First-principles data

Ba<sub>2</sub>Mg<sub>7</sub> (space group R-3m)
functional: r2SCAN
modulus of rigidity: 15.1 GPa
Young's modulus: 38.0 GPa
Poisson's ratio ν: 0.26
density: 2.65 g/cm3
B: 26.2 GPa
universal elastic anisotropy index: 0.12

Cs<sub>2</sub>N<sub>2</sub>F (space group C2/m)
functional: r2SCAN+rVV10
modulus of rigidity: 10.1 GPa
Young's modulus: 26.3 GPa
Poisson's ratio ν: 0.30
density: 4.14 g/cm3
B: 21.5 GPa
universal elastic anisotropy index: 3.8

Sc<sub>2</sub>TiZnN (space group P4/mmm)
functional: r2SCAN
modulus of rigidity: 101 GPa
Young's modulus: 241 GPa
Poisson's ratio ν: 0.19
density: 4.60 g/cm3
B: 130 GPa
universal elastic anisotropy index: 0.04

Ca<sub>3</sub>Ag<sub>3</sub>AsP<sub>2</sub> (space group P-62m)
functional: r2SCAN
modulus of rigidity: 43.7 GPa
Young's modulus: 109 GPa
Poisson's ratio ν: 0.24
density: 5.25 g/cm3
B: 71.0 GPa
universal elastic anisotropy index: 0.03

c-boron arsenide
functional: r2SCAN
modulus of rigidity: 137 GPa
Young's modulus: 310 GPa
Poisson's ratio ν: 0.13
density: 5.20 g/cm3
B: 141 GPa
universal elastic anisotropy index: 0.14
observed: shear modulus 128 GPa (zincblende, single crystal, averaged), Young's modulus 388 GPa (cubic, single crystal), Poisson's ratio 0.22 (cubic), density 5.22 g/cm³, bulk modulus 148 GPa (zinc blende)

Y<sub>6</sub>Fe<sub>2</sub>Ga (space group Immm)
functional: r2SCAN
modulus of rigidity: 29.3 GPa
Young's modulus: 74.5 GPa
Poisson's ratio ν: 0.27
density: 5.17 g/cm3
B: 54.2 GPa
universal elastic anisotropy index: 0.24

AuTeCl<sub>7</sub> (space group P-1)
functional: r2SCAN+rVV10
modulus of rigidity: 4.4 GPa
Young's modulus: 11.6 GPa
Poisson's ratio ν: 0.32
density: 3.80 g/cm3
B: 9.9 GPa
universal elastic anisotropy index: 4.9

CaLaPd<sub>2</sub> (space group Pmc2<sub>1</sub>)
functional: r2SCAN
modulus of rigidity: 22.0 GPa
Young's modulus: 59.2 GPa
Poisson's ratio ν: 0.34
density: 6.66 g/cm3
B: 63.1 GPa
universal elastic anisotropy index: 0.44

SrYIr<sub>4</sub> (space group F-43m)
functional: r2SCAN
modulus of rigidity: 63.5 GPa
Young's modulus: 171 GPa
Poisson's ratio ν: 0.35
density: 14.2 g/cm3
B: 186 GPa
universal elastic anisotropy index: 0.15

La<sub>2</sub>Pt<sub>2</sub>In (space group Cmmm)
functional: r2SCAN
modulus of rigidity: 28.7 GPa
Young's modulus: 77.0 GPa
Poisson's ratio ν: 0.34
density: 10.2 g/cm3
B: 79.8 GPa
universal elastic anisotropy index: 0.76

Pu<sub>3</sub>Co (space group Cmcm)
functional: r2SCAN
modulus of rigidity: 22.2 GPa
Young's modulus: 57.4 GPa
Poisson's ratio ν: 0.29
density: 14 g/cm3
B: 45.4 GPa
universal elastic anisotropy index: 0.24
observed: density 14.76 g/cm³ (orthorhombic, X-ray density)

CaMnAs<sub>2</sub>O<sub>7</sub> (space group P2<sub>1</sub>/c)
functional: r2SCAN+U
modulus of rigidity: 31.1 GPa
Young's modulus: 81.3 GPa
Poisson's ratio ν: 0.31
density: 3.89 g/cm3
B: 67.5 GPa
universal elastic anisotropy index: 2.1

BaCa<sub>2</sub>Ag<sub>2</sub>Sn<sub>2</sub> (space group R-3m)
functional: r2SCAN
modulus of rigidity: 25.5 GPa
Young's modulus: 62.9 GPa
Poisson's ratio ν: 0.23
density: 5.30 g/cm3
B: 37.4 GPa
universal elastic anisotropy index: 0.42

Y<sub>4</sub>PtTe<sub>2</sub>Se (space group P2/m)
functional: r2SCAN+rVV10
modulus of rigidity: 36.0 GPa
Young's modulus: 91.5 GPa
Poisson's ratio ν: 0.27
density: 6.83 g/cm3
B: 66.5 GPa
universal elastic anisotropy index: 0.89

TaNbC<sub>2</sub> (space group R-3m)
functional: r2SCAN
modulus of rigidity: 224 GPa
Young's modulus: 547 GPa
Poisson's ratio ν: 0.22
density: 11.1 g/cm3
B: 325 GPa
universal elastic anisotropy index: 0.24

HfTaAl4 (space group F-43m)
functional: r2SCAN
modulus of rigidity: 103 GPa
Young's modulus: 250 GPa
Poisson's ratio ν: 0.21
density: 7.94 g/cm3
B: 143 GPa
universal elastic anisotropy index: 0.04

SrSi2-type barium disilicide
functional: r2SCAN
modulus of rigidity: 38.4 GPa
Young's modulus: 94.0 GPa
Poisson's ratio ν: 0.23
density: 4.20 g/cm3
B: 57.0 GPa
universal elastic anisotropy index: 0.36
observed: BaSi2 (Pnma): bulk modulus 27.94 GPa (powder, high-pressure X-ray diffraction); BaSi2 (orthorhombic BaSi2 type, Pnma): density 3.54 g/cm³

YAg<sub>3</sub>Al<sub>2</sub> (space group Cmmm)
functional: r2SCAN
modulus of rigidity: 52.2 GPa
Young's modulus: 133 GPa
Poisson's ratio ν: 0.28
density: 6.81 g/cm3
B: 98.9 GPa
universal elastic anisotropy index: 0.09

BaAg5 (space group P6/mmm)
functional: r2SCAN
modulus of rigidity: 16.1 GPa
Young's modulus: 44.4 GPa
Poisson's ratio ν: 0.38
density: 8.25 g/cm3
B: 60.4 GPa
universal elastic anisotropy index: 0.18

TiPt5Zn2 (space group I4/mmm)
functional: r2SCAN
modulus of rigidity: 86.5 GPa
Young's modulus: 230 GPa
Poisson's ratio ν: 0.33
density: 16.4 g/cm3
B: 222 GPa
universal elastic anisotropy index: 0.66

Ce<sub>2</sub>Fe<sub>12</sub>P<sub>7</sub> (space group P-6)
functional: r2SCAN
modulus of rigidity: 113 GPa
Young's modulus: 269 GPa
Poisson's ratio ν: 0.19
density: 7.40 g/cm3
B: 142 GPa
universal elastic anisotropy index: 0.05

Y<sub>4</sub>Ga<sub>12</sub>Al (space group Im-3m)
functional: r2SCAN
modulus of rigidity: 25.1 GPa
Young's modulus: 67.8 GPa
Poisson's ratio ν: 0.35
density: 6.24 g/cm3
B: 76.6 GPa
universal elastic anisotropy index: 0.84

ErAlGe (space group Cmcm)
functional: r2SCAN
modulus of rigidity: 63.6 GPa
Young's modulus: 155 GPa
Poisson's ratio ν: 0.22
density: 7.51 g/cm3
B: 91.5 GPa
universal elastic anisotropy index: 0.32

Sr<sub>4</sub>Pt<sub>3</sub>Ag (space group Pmm2)
functional: r2SCAN
modulus of rigidity: 23.3 GPa
Young's modulus: 60.6 GPa
Poisson's ratio ν: 0.30
density: 7.92 g/cm3
B: 49.5 GPa
universal elastic anisotropy index: 0.25

BaMn2O4 (space group P21/m)
functional: r2SCAN+U
modulus of rigidity: 40.9 GPa
Young's modulus: 108 GPa
Poisson's ratio ν: 0.32
density: 5.29 g/cm3
B: 91.2 GPa
universal elastic anisotropy index: 2.1

Sc<sub>2</sub>NiGa<sub>3</sub> (space group Cm)
functional: r2SCAN
modulus of rigidity: 59.2 GPa
Young's modulus: 149 GPa
Poisson's ratio ν: 0.26
density: 5.94 g/cm3
B: 101 GPa
universal elastic anisotropy index: 0.20

Y<sub>3</sub>Au<sub>2</sub>Ga (space group P4/mmm)
functional: r2SCAN
modulus of rigidity: 36.3 GPa
Young's modulus: 95.3 GPa
Poisson's ratio ν: 0.31
density: 8.80 g/cm3
B: 84.8 GPa
universal elastic anisotropy index: 0.13

AuGe<sub>2</sub>Te<sub>2</sub> (space group C2/c)
functional: r2SCAN+rVV10
modulus of rigidity: 19.2 GPa
Young's modulus: 51.1 GPa
Poisson's ratio ν: 0.33
density: 7.73 g/cm3
B: 48.1 GPa
universal elastic anisotropy index: 0.58

RuAsTe (space group P2<sub>1</sub>/c)
functional: r2SCAN
modulus of rigidity: 88.6 GPa
Young's modulus: 217 GPa
Poisson's ratio ν: 0.22
density: 8.44 g/cm3
B: 130 GPa
universal elastic anisotropy index: 0.40
observed: density 8.58 g/cm³ (arsenopyrite type, 298 K, X-ray density)

Co<sub>2</sub>F<sub>5</sub> (space group Cc)
functional: r2SCAN+U
modulus of rigidity: 29.8 GPa
Young's modulus: 76.8 GPa
Poisson's ratio ν: 0.29
density: 4.33 g/cm3
B: 53.8 GPa
universal elastic anisotropy index: 0.82

BaGeSi<sub>3</sub>O<sub>9</sub> (space group P-6c2)
functional: r2SCAN
modulus of rigidity: 70.4 GPa
Young's modulus: 180 GPa
Poisson's ratio ν: 0.28
density: 4.03 g/cm3
B: 135 GPa
universal elastic anisotropy index: 0.04

Pd3Cu2Zn (space group P4/mmm)
functional: r2SCAN
modulus of rigidity: 59.0 GPa
Young's modulus: 159 GPa
Poisson's ratio ν: 0.34
density: 10.6 g/cm3
B: 170 GPa
universal elastic anisotropy index: 2.4